Computed values

At the PBEsol level, orthorhombic magnesium zinc oxide (Mg2ZnO3) (space group Immm, No. 71) shows a volume per atom of 9.6 Å³/atom.
At the PET-MAD-S 1.6 (machine-learned potential) level, hexagonal hafnium aluminum carbide (Hf3Al3C5) (space group P63/mmc, No. 194) ((0001) plane strained biaxially by -0.5%) shows a volume per atom of 11.8 Å³/atom.
At the PBE level, cubic diplatinum silicide (space group Fm-3m, No. 225) shows a volume per atom of 15.8 Å³/atom. Measurements on Pt2Si (I4/mmm) find a volume of 15.49 Å³/atom (diffraction).
According to SevenNet-0 (machine-learned potential), tetragonal chromium nickel thallium selenide (CrNi3Tl2Se4) (space group P-4m2, No. 115) (remark: doubtful: it relaxed to a cell whose proportions differ from the given one's by over 8%) has a volume per atom of 20.5 Å³/atom.
At the PET-OMat-S (machine-learned potential) level, tetragonal Pt-Pd-Ni compound PtPdNi2 (space group I-4m2, No. 119) shows a volume per atom of 13.3 Å³/atom.
According to PBEsol, Sc5YN6 (space group C2/m) has a volume per atom of 11.7 Å³/atom.
At the PBEsol level, rhombohedral aluminum gallium sulfide (Al3GaS6) (space group R3, No. 146) shows a volume per atom of 17.3 Å³/atom.
At the Tersoff (force field) level, diamond cubic Si (space group Fd-3m) (at 3 GPa) shows a volume per atom of 19.5 Å³/atom. Measurements on Si (Fd-3m) at ambient pressure find a volume of 20.02 Å³/atom (diffraction).
According to PBEsol, rhombohedral yttrium monoaluminate (space group R-3c, No. 167) has a volume per atom of 10.1 Å³/atom. In the lab, YAlO3 (P63/mmc) shows a volume of 12.34 Å³/atom (diffraction).
According to MACE-MPA-0 (machine-learned potential), monoclinic Si2GeSn (space group Cm, No. 8) (uniaxially strained by -0.5% along [100]) has a volume per atom of 24.2 Å³/atom.
According to PET-OMAD-S+D3(BJ) (machine-learned potential), cubic barium boride (space group Pm-3m, No. 221) ((110) plane strained biaxially by -3.6%) has a volume per atom of 10.1 Å³/atom. As measured, unstrained BaB6 (Pm-3m) has a volume of 11.11 Å³/atom (diffraction).
At the PBE+D3 level, zinc-blende gallium bismide shows a volume per atom of 32.9 Å³/atom.
At the r2SCAN level, orthorhombic strontium tin oxide (space group Imma, No. 74) shows a volume per atom of 13.3 Å³/atom. As measured, SrSnO3 (Pnma) has a volume of 13.13 Å³/atom (diffraction).
At the PBEsol level, Sc2GaAlO6 (space group P-6m2) (+1.6% uniaxial strain along [0001]) shows a volume per atom of 10.7 Å³/atom.
According to PET-OMAD-S (machine-learned potential), orthorhombic Ni3Sb has a volume per atom of 12.4 Å³/atom. Experiment gives it a volume of 13.02 Å³/atom (diffraction).
According to vdW-DF2, B2 NiGa (space group Pm-3m) has a volume per atom of 13.8 Å³/atom. Experiment gives NiGa (Pm-3m) a volume of 12.02 Å³/atom (diffraction).